Q: What does PET-MAD-S 1.6+D3(BJ) (machine-learned potential) give for ordered InTe0.25Se0.25S0.5 (Cm) (remark: without LO-TO splitting)?
A: The top optical phonon is 295 cm-1.

Q: What does LDA (VWN) give for the Mo (111) surface (5.5-Å-thick slab) (remark: doubtful: it includes the strain energy of another functional's geometry)?
A: The surface energy is 3.46 J/m2.
In experiments on Mo (Im-3m), the mean surface energy is 1.96 J/m² (at melting point).

Q: What does PBEsol give for a sheet of ZrHf2S6?
A: The electron affinity is 5.26 eV.

Q: What does HSE06 give for a neutral Ge monovacancy (V_Ge) in ordered Si1.5Ge1.5N4 (R3) (28-atom host supercell)?
A: The theoretical widest gap near the Fermi level is 2.162 eV, the theoretical gap between filled and empty levels is 1.391 eV, the net spin moment of the cell is 4 μB and the largest spin moment on one atom is 0.578 μB.

Task: estimate the PET-OMAD-S (machine-learned potential) result for a neutral C antisite on the Si site (C_Si) (next to 1 C) in Si7C (P-43m) (32-atom supercell, Si-rich conditions).
Answer: defect formation energy 0.64 eV

Q: What does PBEsol give for the marcasite-type RuSb2 (010) surface (10.0-Å-thick slab)?
A: The surface energy is 1.35 J/m2.

Q: What does LDA give for the ordered AlP0.5As0.5 (11-20) surface (R3m) (11.9-Å-thick slab)?
A: The electron affinity is 4.61 eV.

Q: What does PBE give for a film with its surfaces parallel to the (110) planes of FeCo (t ≈ 10 Å, outermost Fe atoms replaced with Ga)?
A: The density of states within about 0.2 eV of the Fermi level is 0.542 states/eV per atom, the spin polarisation near the Fermi level is -18.73 % and the largest spin moment on one atom is 2.796 μB.

Q: What does PBEsol give for the ordered Si0.5Sn0.5 (001) surface (Pmma) (6.0 Å thick hydrogen-passivated film)?
A: The ionization energy is 5.02 eV.

Q: What does PBE+D3 give for a neutral Ga monovacancy (V_Ga) (next to 1 Ga and 3 Se) in ordered GaTe0.5Se0.5 (P6_3mc) (72-atom host supercell, chemical potentials taken from the elemental phases) (remark: doubtful: it includes the strain energy of another functional's geometry)?
A: The defect formation energy is 2.03 eV.

Q: What does PET-OMAD-S (machine-learned potential) give for a Si atom occupying an As lattice site (Si_As) in ordered InAs0.75P0.25 (P-43m) (1/12 substitution)?
A: The substitution energy is 1.30 eV.

Task: estimate the PBE result for the SnSi2 (100) surface (I-4m2) (6.2 Å thick hydrogen-passivated film).
Answer: surface energy relative to the bulk and H2 molecules 0.200 J/m²

Q: What does PBEsol give for a Bi atom occupying a Cu lattice site (Bi_Cu) in infinite-layer CuCaO2 (1/8 substitution)?
A: The substitution energy is 0.74 eV.

Task: estimate the optB88-vdW result for the orthorhombic PtSi (001) surface (Pnma) (8.9-Å-thick slab) (remark: doubtful: it includes the strain energy of another functional's geometry).
Answer: surface energy 1.58 J/m2

Task: estimate the PBE result for In3Sn (I4/mmm) (remark: doubtful: the cell and its end members may not have kept one structure).
Answer: energy of mixing from In and Sn in the I4/mmm structure 3.547 meV/atom

Q: What does HSE06@PBE give for a sheet of 2H-WS2 (P63/mmc) (3 layers)?
A: The electron affinity is 3.69 eV.
In experiments on WS2 (R3m), the electron affinity is 3.62 eV (film, 1 layer, inverse photoemission with UPS).

Q: What does SevenNet-l3i5 (machine-learned potential) give for a neutral Al monovacancy (V_Al) in AlIn2P2As (Imm2) (30-atom host supercell, chemical potentials taken from the elemental phases)?
A: The defect formation energy is 3.21 eV.

Task: estimate the PBE+D3(BJ) result for Br substituting for Te in trigonal Te (P3121) (1 in 27) (remark: doubtful).
Answer: lattice constant c 6.048 Å

Task: estimate the PBE result for the (10-10) surface of SrMg2FeH8 (P-3m1) (3.9 Å film) (remark: doubtful).
Answer: distance between the film's outermost nuclei 2.563 Å and shortest distance between two atoms 1.587 Å

Q: What does r2SCAN give for Nb2TaHf2C5 (C2/m)?
A: The mean distance from Nb to its 6 nearest neighbours is 2.260 Å.

Q: What does r2SCANh give for a Nb atom occupying a Zr lattice site (Nb_Zr) in PtZrS4 (P3m1) (1/4 substitution) (remark: doubtful)?
A: The net spin moment of the cell is 0.500 μB and the largest spin moment on one atom is 0.276 μB.

Q: What does MACE-MPA-0 (machine-learned potential) give for Sn3Ge3P5N3 (P-6) (remark: doubtful: it relaxed to a cell whose proportions differ from the given one's by over 8%)?
A: The bulk modulus is 38 GPa.

Q: What does PBE give for the ordered Ta0.5Nb0.5C (11-20) surface (R-3m) (7.9-Å-thick slab)?
A: The work function is 3.91 eV.

Task: estimate the LDA result for bismuthinite (Bi2S3).
Answer: mean electron mass 0.48 m_e
Experimentally, it has an electron mass of 0.76 m_e (polycrystal, 3.4e+19 carriers per cm³, 295 K).

Task: estimate the PBEsol result for the NiTaSi2 (100) surface (Pmn2_1) (4.1-Å-thick slab) (remark: doubtful: it includes the strain energy of another functional's geometry).
Answer: surface energy 1.68 J/m2

Q: What does LDA give for a Bi atom occupying a Si lattice site (Bi_Si) in MoGeSi (I4mm) (1/9 substitution)?
A: The density of states within about 0.4 eV of the Fermi level is 0.220 states/eV per atom.

Task: estimate the r2SCAN+rVV10 result for a 2D sheet of ordered Mg0.5Zn0.5I2 (P2/m) (2 layers thick).
Answer: ionization energy 6.54 eV

Task: estimate the PBE+D3(BJ) result for a sheet of Mn2VSbTe5 (P3m1) (1 layer).
Answer: density of states within about 0.2 eV of the Fermi level 0.647 states/eV per atom, spin polarisation near the Fermi level 57.24 % and largest spin moment on one atom 4.072 μB

Q: What does rev-vdW-DF2 give for the ordered Cd0.2Zn0.8Se (11-20) surface (R3m) (8.2-Å-thick slab)?
A: The theoretical band gap is 1.58 eV.
As measured, Cd0.2Zn0.8Se (alloy, zincblende, F-43m) has a band gap of 2.37 eV (film, 300 K, spectroscopic ellipsometry).

Task: estimate the PBE result for L11 PtCu (R-3m).
Answer: volume 14.1 Å³/atom

Q: What does BLYP give for the rock-salt ScN (001) surface (9.0-Å-thick slab)?
A: The ionization energy is 3.35 eV.

Q: What does MACE-MPA-0+D3(BJ) (machine-learned potential) give for the (10-10) surface of AgRhO2 (P63/mmc) (5.3 Å film)?
A: The surface energy is 1.12 J/m2.